First-principles data

Within DFT (PBEsol), Mn7Fe (No. 225) is found to have an a-axis lattice constant of 6.903 angstrom, a volumetric mass density of 8.891 g/cm³ and a mean nearest-neighbour distance of 2.441 angstrom.

IrAl8 (I4/mmm) (-0.75% biaxial strain in the (110) plane) was studied in r2SCAN meta-GGA, where its a-axis lattice constant equals 8.353 angstrom, its lattice parameter c equals 3.890 angstrom, its volumetric mass density equals 4.994 g/cm³, its mean nearest-neighbour distance equals 2.705 angstrom, its minimum distance from Al to its nearest neighbors equals 2.685 angstrom and its longest Al–X distance (X = first-shell neighbor) equals 2.902 angstrom.

Zr2NbVO8F2 (Cm) was studied in HSE06 hybrid DFT, where its a-axis lattice constant equals 9.166 angstrom, its lattice parameter b equals 6.825 angstrom, its lattice parameter c equals 6.678 angstrom, its volumetric mass density equals 4.146 g/cm³, its mean nearest-neighbour distance equals 1.842 angstrom and its interaxial angle β in the conventional cell equals 109.3 degrees.

Within DFT (PBEsol), V2FePt5 (Cmmm) (remark: doubtful) is found to have an a-axis lattice constant of 5.385 angstrom, a lattice parameter b of 7.696 angstrom, a lattice parameter c of 5.403 angstrom, a volumetric mass density of 16.81 g/cm³ and a mean nearest-neighbour distance of 2.671 angstrom.

Within r2SCAN meta-GGA, Au4Zn2Al (I4/mmm) (+0.8% biaxial strain in the (001) plane) is found to have an a-axis lattice constant of 6.056 angstrom, a lattice parameter c of 6.530 angstrom, a volumetric mass density of 13.11 g/cm³, a mean nearest-neighbour distance of 2.692 angstrom, a minimum distance from Zn to its nearest neighbors of 2.692 angstrom and a longest Zn–X distance (X = first-shell neighbor) of 2.692 angstrom.

Within DFT (PBEsol), FeCo3Si2 (No. 12) (ordered C2/m structure with 47% unlike-atom pairs) is found to have an a-axis lattice constant of 6.621 angstrom, a lattice parameter b of 3.938 angstrom, a lattice parameter c of 4.857 angstrom, a volumetric mass density of 7.583 g/cm³ and a mean nearest-neighbour distance of 2.309 angstrom.

Sr2Pb4O4BrCl3 (No. 1) was studied in r²SCAN+rVV10, where its a-axis lattice constant equals 6.947 angstrom, its lattice parameter b equals 7.014 angstrom, its lattice parameter c equals 7.809 angstrom, its volumetric mass density equals 6.132 g/cm³, its mean nearest-neighbour distance equals 2.477 angstrom and its minimum distance from Cl to its nearest neighbors equals 2.867 angstrom.

Within HSE06 hybrid DFT, rhombohedral LaGaO3 (R-3c) is found to have an a-axis lattice constant of 5.532 angstrom, a lattice parameter c of 13.32 angstrom, a volumetric mass density of 7.239 g/cm³, a mean nearest-neighbour distance of 2.064 angstrom, a minimum distance from Ga to its nearest neighbors of 1.978 angstrom and a longest Ga–X distance (X = first-shell neighbor) of 1.978 angstrom. As measured, it has a = 5.543, c = 13.433 Å (diffraction). As measured, LaGaO3 (perovskite, Pnma) has a density of 7.208 g/cm³ (from unit-cell volume).

Within r2SCAN meta-GGA, BaPb3 (No. 166) is found to have an a-axis lattice constant of 7.393 angstrom, a lattice parameter c of 26.10 angstrom, a volumetric mass density of 9.180 g/cm³, a mean nearest-neighbour distance of 3.380 angstrom, a minimum distance from Ba to its nearest neighbors of 3.696 angstrom and a longest Ba–X distance (X = first-shell neighbor) of 3.758 angstrom. In experiments on BaPb3 (R-3m), a = 7.298, c = 25.765 Å (hR36) and the density is 9.62 g/cm³ (Mg3In type, single crystal, X-ray density, single-crystal X-ray diffraction).

GdC2 (C2/c) was studied in DFT (PBEsol), where its a-axis lattice constant equals 6.303 angstrom, its lattice parameter b equals 4.108 angstrom, its lattice parameter c equals 6.731 angstrom, its volumetric mass density equals 7.147 g/cm³, its mean nearest-neighbour distance equals 1.668 angstrom and its interaxial angle β in the conventional cell equals 104.8 degrees. Experiment gives GdC2 (CaC2 type, I4/mmm) a density of 6.93 g/cm³.

TiNiAl6 (No. 12) was studied in r2SCAN meta-GGA, where its a-axis lattice constant equals 9.036 angstrom, its lattice parameter b equals 3.913 angstrom, its lattice parameter c equals 7.242 angstrom, its volumetric mass density equals 3.772 g/cm³, its mean nearest-neighbour distance equals 2.616 angstrom and its interaxial angle β in the conventional cell equals 112.6 degrees.

Within r2SCAN meta-GGA, Mg2SnSiN4 (No. 82) is found to have an a-axis lattice constant of 4.701 angstrom, a lattice parameter c of 8.817 angstrom, a volumetric mass density of 4.285 g/cm³, a mean nearest-neighbour distance of 1.882 angstrom, a minimum distance from Mg to its nearest neighbors of 2.073 angstrom and a longest Mg–X distance (X = first-shell neighbor) of 2.116 angstrom.

Within HSE06+D3, C4H12Al2B12Cl12 (No. 14) (pressurized to 2 GPa) is found to have an a-axis lattice constant of 8.598 angstrom, a lattice parameter b of 9.946 angstrom, a lattice parameter c of 13.43 angstrom, a volumetric mass density of 1.947 g/cm³, a mean nearest-neighbour distance of 1.515 angstrom and a minimum distance from B to its nearest neighbors of 1.738 angstrom. Experimentally, C4H12Al2B12Cl12 (P21/c) has a = 8.907, b = 10.447, c = 14.033 Å (single crystal, 100 K, single-crystal X-ray diffraction, on the paper's own axes).

C4H10N2O4 (No. 19) (pressurized to 4 GPa) was studied in r²SCAN+D3(BJ), where its a-axis lattice constant equals 5.353 angstrom, its lattice parameter b equals 9.507 angstrom, its lattice parameter c equals 10.90 angstrom, its volumetric mass density equals 1.797 g/cm³, its mean nearest-neighbour distance equals 1.090 angstrom and its minimum distance from C to its nearest neighbors equals 1.087 angstrom. In the lab, C4H10N2O4 (P212121) shows a = 5.593, b = 9.827, c = 11.808 Å (diffraction, on the paper's own axes).

KNaTa2O6 (No. 38) ((100) biaxial strain, ε = -1.5%) was studied in DFT (PBEsol), where its a-axis lattice constant equals 7.977 angstrom, its lattice parameter b equals 5.530 angstrom, its lattice parameter c equals 5.530 angstrom, its volumetric mass density equals 7.079 g/cm³, its mean nearest-neighbour distance equals 2.124 angstrom and its longest K–X distance (X = first-shell neighbor) equals 2.822 angstrom.

Within r2SCAN meta-GGA, Sc2Hf5ZrN8 (I4/mmm) (-3% biaxial strain in the (110) plane) is found to have an a-axis lattice constant of 6.333 angstrom, a lattice parameter c of 8.760 angstrom, a volumetric mass density of 11.22 g/cm³, a mean nearest-neighbour distance of 2.183 angstrom, a minimum distance from Sc to its nearest neighbors of 2.190 angstrom and a longest Sc–X distance (X = first-shell neighbor) of 2.287 angstrom.

Within DFT (PBEsol), YUO4 (P4/mmm) (+0.8% biaxial strain in the (001) plane) is found to have an a-axis lattice constant of 3.765 angstrom, a lattice parameter c of 5.284 angstrom, a volumetric mass density of 8.667 g/cm³, a mean nearest-neighbour distance of 2.278 angstrom, a minimum distance from Y to its nearest neighbors of 2.334 angstrom and a longest Y–X distance (X = first-shell neighbor) of 2.334 angstrom.

Within r2SCAN meta-GGA, layered perovskite Sr2Nb2O7 (No. 36) (uniaxial strain ε = -1% along [100]) is found to have an a-axis lattice constant of 3.925 angstrom, a lattice parameter b of 26.96 angstrom, a lattice parameter c of 5.771 angstrom, a volumetric mass density of 5.145 g/cm³, a mean nearest-neighbour distance of 2.009 angstrom and a minimum distance from Sr to its nearest neighbors of 2.463 angstrom. Experimentally, Sr2Nb2O7 (Cmc21) has a = 3.933, b = 26.726, c = 5.683 Å (on the paper's own axes). Experimentally, unstrained Sr2Nb2O7 (Cmc21) has a density of 5.1 g/cm³ (X-ray density).

Within DFT (PBEsol), Ga2Al4N3As3 (No. 156) (uniaxial strain ε = -0.8% along [1-100]) is found to have an a-axis lattice constant of 3.526 angstrom, a lattice parameter c of 17.88 angstrom, a volumetric mass density of 4.411 g/cm³, a mean nearest-neighbour distance of 2.079 angstrom, a minimum distance from As to its nearest neighbors of 2.325 angstrom and a longest As–X distance (X = first-shell neighbor) of 2.467 angstrom.

ordered Ga0.2Al0.8As (No. 119) (uniaxial strain ε = +2% along [110]) was studied in HSE06 hybrid DFT, where its a-axis lattice constant equals 4.041 angstrom, its lattice parameter c equals 28.19 angstrom, its volumetric mass density equals 3.985 g/cm³, its mean nearest-neighbour distance equals 2.463 angstrom, its minimum distance from Ga to its nearest neighbors equals 2.467 angstrom and its longest Ga–X distance (X = first-shell neighbor) equals 2.467 angstrom.

Within r2SCAN meta-GGA, MgTi2O4 (No. 227) ((111) biaxial strain, ε = -1.2%) is found to have an a-axis lattice constant of 8.430 angstrom, a volumetric mass density of 4.083 g/cm³, a mean nearest-neighbour distance of 1.969 angstrom, a minimum distance from Ti to its nearest neighbors of 2.041 angstrom, a longest Ti–X distance (X = first-shell neighbor) of 2.045 angstrom and an out-of-plane strain ε⊥ for the (111) orientation of 1.225 %. As measured, unstrained MgTi2O4 (spinel, Fd-3m) has a = 8.474 Å (normal spinel) and a density of 4.05 g/cm³ (pycnometry).

YCuSi (No. 194) was studied in DFT (PBEsol), where its a-axis lattice constant equals 4.085 angstrom, its lattice parameter c equals 7.481 angstrom, its volumetric mass density equals 5.546 g/cm³ and its mean nearest-neighbour distance equals 2.576 angstrom. In experiments on it, a = 4.147, c = 7.448 Å (diffraction).

Within HSE06 hybrid DFT, Fe2P2O7 (C2/m) is found to have an a-axis lattice constant of 6.517 angstrom, a lattice parameter b of 7.983 angstrom, a lattice parameter c of 4.732 angstrom, a volumetric mass density of 3.924 g/cm³, a mean nearest-neighbour distance of 1.614 angstrom and an interaxial angle β in the conventional cell of 100.9 degrees.

Within r2SCAN meta-GGA, PdIn3Bi3 (No. 107) is found to have an a-axis lattice constant of 3.302 angstrom, a lattice parameter c of 34.05 angstrom, a volumetric mass density of 9.641 g/cm³ and a mean nearest-neighbour distance of 3.126 angstrom.

Within r2SCAN meta-GGA, NiCu6 (No. 12) is found to have an a-axis lattice constant of 8.341 angstrom, a lattice parameter b of 2.517 angstrom, a lattice parameter c of 7.542 angstrom, a volumetric mass density of 9.273 g/cm³, a mean nearest-neighbour distance of 2.497 angstrom and an interaxial angle β in the conventional cell of 95.69 degrees.

In3Ga3NP4As (No. 1) ((010) biaxial strain, ε = -1.5%) was studied in HSE06 hybrid DFT, where its a-axis lattice constant equals 6.647 angstrom, its lattice parameter b equals 6.803 angstrom, its lattice parameter c equals 7.417 angstrom, its volumetric mass density equals 5.049 g/cm³, its mean nearest-neighbour distance equals 2.241 angstrom and its minimum distance from Ga to its nearest neighbors equals 1.952 angstrom.

Within r2SCAN meta-GGA, La2FeRhGe4 (No. 38) ((010) biaxial strain, ε = +0.75%) is found to have an a-axis lattice constant of 4.212 angstrom, a lattice parameter b of 4.236 angstrom, a lattice parameter c of 18.04 angstrom, a volumetric mass density of 7.499 g/cm³, a mean nearest-neighbour distance of 2.634 angstrom and a minimum distance from La to its nearest neighbors of 3.233 angstrom.

Within DFT (PBEsol), La4Au3Zn (No. 25) is found to have an a-axis lattice constant of 3.952 angstrom, a lattice parameter b of 4.714 angstrom, a lattice parameter c of 11.38 angstrom, a volumetric mass density of 9.494 g/cm³ and a mean nearest-neighbour distance of 3.059 angstrom.

Within DFT (PBEsol), HgGeSe (P21/m) is found to have an a-axis lattice constant of 3.953 angstrom, a lattice parameter b of 3.952 angstrom, a volumetric mass density of 8.222 g/cm³, a mean nearest-neighbour distance of 2.667 angstrom and an interaxial angle β in the conventional cell of 90.06 degrees.

Within DFT (PBEsol), ScCr2AlO6 (No. 146) (uniaxial strain ε = +1.6% along [0001]) is found to have an a-axis lattice constant of 4.978 angstrom, a lattice parameter c of 13.76 angstrom, a volumetric mass density of 4.587 g/cm³, a mean nearest-neighbour distance of 1.938 angstrom, a minimum distance from Sc to its nearest neighbors of 2.028 angstrom and a longest Sc–X distance (X = first-shell neighbor) of 2.192 angstrom.

Fe5PtPdNi3 (No. 99) was studied in DFT (PBEsol), where its a-axis lattice constant equals 2.582 angstrom, its lattice parameter c equals 17.79 angstrom, its volumetric mass density equals 10.60 g/cm³ and its mean nearest-neighbour distance equals 2.513 angstrom.

Within HSE06+D3, 4H-SnS2 (uniaxial strain ε = -2% along [11-20]) is found to have an a-axis lattice constant of 3.644 angstrom, a lattice parameter c of 12.24 angstrom, a volumetric mass density of 4.371 g/cm³, a mean nearest-neighbour distance of 2.540 angstrom, a minimum distance from Sn to its nearest neighbors of 2.540 angstrom and a longest Sn–X distance (X = first-shell neighbor) of 2.570 angstrom. In the lab, unstrained SnS2 (P-3m1) shows a density of 4.5 g/cm³ (288 to 298 K). In the lab, unstrained SnS2 (berndtite-4H, P63mc) shows a = 3.65, c = 11.8 Å.